Calculated properties

GaInP2 (Pmm2, #25)
functional: WC
density of states within about 0.2 eV of the Fermi level: 0.357 states/eV per atom
mean Fermi velocity: 10.18 10⁵ m/s

Hf4CP (I41md, #109)
functional: SevenNet-0 (machine-learned potential)
energy of formation: -0.7 eV/atom

C6Cl4S4 (P21/c, #14)
functional: PBEsol+D3(BJ)
theoretical smallest direct gap: 0.950 eV

VW3S4Te4 (P3m1)
functional: DFT (LDA)
remark: doubtful
largest spin moment on one atom: 0.472 μB

MgHgSeTe (P-4m2, #115)
functional: DFT (r2SCAN)
mean electron mass: 0.10 m_e

PdPbI6 (R-3m), -0.75% biaxial strain in the (0001) plane
functional: DFT (r2SCAN)
lattice constant a: 12.26 Å
lattice constant c: 7.785 Å
density: 5.285 g/cm³
mean distance to the nearest neighbour: 2.796 Å
shortest distance from I to its first shell of neighbours: 2.732 Å
longest distance from I to its first shell of neighbours: 2.732 Å

ZnHg2Cd3Te6 (Cm, #8)
functional: PET-MAD-S 1.6 (machine-learned potential)
shear modulus (Hill average): 13.94 GPa
Young's modulus (Hill average): 37.45 GPa
Poisson's ratio (Hill average): 0.343
longitudinal speed of sound in a polycrystal: 3.027 km/s
transverse speed of sound in a polycrystal: 1.479 km/s
elastic Debye temperature: 152.6 K

AgCl4 (C2/m, #12)
functional: r2SCAN+D3(BJ)
volume: 28 Å³/atom

germanium disulphide-II
functional: B3PW91
theoretical smallest direct gap: 4.209 eV

Cr4Mo2V3 (P-3m1, #164), +1.5% shear strain between [1-100] and [11-20]
functional: DFT (PBEsol)
density of states within about 0.2 eV of the Fermi level: 0.562 states/eV per atom
energy relative to the unstrained cell: 0.824 meV/atom
shear stress: 1.398 GPa

Be7HgS5Se3 (P3m1, #156)
functional: DFT (PBEsol)
energy of formation: -0.8 eV/atom

Al5NiAgBa (C2/m, #12)
functional: PET-MAD-S 1.6 (machine-learned potential)
volume: 20 Å³/atom

carbon ditelluride (CTe2) (Pbcn, #60)
functional: rVV10
remark: doubtful
mean electron mass: 0.59 m_e

Mo4Ti3Nb2 (P-3m1, #164)
functional: DFT (r2SCAN)
energy of formation: -0.1 eV/atom

InAu2Gd2 (P4/mbm, #127)
functional: HSEsol
density of states within about 0.2 eV of the Fermi level: 0.405 states/eV per atom
spin polarisation near the Fermi level: -13.73 %
largest spin moment on one atom: 7.199 μB

HgMn5S4Se2 (P3m1, #156), on the lattice of Cd5HgS4Se2
functional: PBEsol+DMFT
largest lasting moment of a d shell in the paramagnet: 4.849 μB
largest instantaneous moment of a d shell: 4.864 μB

β-MoSi2 (P6222), +1.5% uniaxial strain along [0001]
functional: hybrid DFT (HSE06)
volume: 13 Å³/atom
expt.: unstrained MoSi2 (I4/mmm): volume = 13.42 Å³/atom (diffraction)

Mo2NbTiO6 (R3, #146)
functional: MS0
largest spin moment on one atom: 1.840 μB

HgMoF6 (R-3m)
functional: rev-vdW-DF2
remark: doubtful
volume: 18 Å³/atom

NaLa2TaO6 (P21/c), +2.4% biaxial strain in the (100) plane, other dimensions held
functional: DFT (r2SCAN)
remark: doubtful
mean electron mass: 2.44 m_e

Mg3HgZn4Te8 (P3m1)
functional: DFT (PBEsol)
hole mass (harmonic mean over directions): 0.248 m_e

Pd4ZnO8 (R-3m)
functional: CHGNet 0.3.0 (machine-learned potential)
volume: 13 Å³/atom

Nb2W3TiC6 (P4mm)
functional: DFT (LDA)
density of states within about 0.4 eV of the Fermi level: 0.421 states/eV per atom

Co3Zn2Pb (P-3m1)
functional: DFT (PBEsol)
density of states within about 0.2 eV of the Fermi level: 0.514 states/eV per atom

WCoCu4 (F-43m)
functional: MACE-MPA-0 (machine-learned potential)
remark: without LO-TO splitting
top optical phonon: 374 cm-1

infinite-layer CuSrO2 (P4/mmm, #123)
functional: HISS
volume: 13 Å³/atom

RuNi2Al3 (P-3m1), +1.5% biaxial strain in the (11-20) plane
functional: MACE-MPA-0 (machine-learned potential)
energy relative to the unstrained cell: 5.458 meV/atom
mean in-plane stress, positive in tension: 4.450 GPa

KTe3 (C2/m, #12)
functional: DFT (PBEsol)
lattice constant a: 16.12 Å
lattice constant b: 5.816 Å
lattice constant c: 6.725 Å
density: 4.459 g/cm³
mean distance to the nearest neighbour: 3.006 Å
β of the conventional cell: 94.38 °

Li4Cl2IBr (I-4, #82)
functional: DFT (PBEsol)
remark: doubtful
hole mass (harmonic mean over directions): 1.924 m_e

BNH5F (Cmc21, #36)
functional: HSE06+D3
theoretical band gap: 7.7 eV

FeCo3Pd (P-1), +1.5% uniaxial strain along [010], other dimensions held
functional: MACE-MPA-0 (machine-learned potential)
energy relative to the unstrained cell: 2.420 meV/atom
uniaxial stress, positive in tension: 4.150 GPa

WRhNi2 (I4/mmm), -0.5% biaxial strain in the (100) plane
functional: DFT (PBEsol)
remark: doubtful: the average over energy may be far from the value at the Fermi level itself, and can even change the other way
density of states within about 0.2 eV of the Fermi level: 0.705 states/eV per atom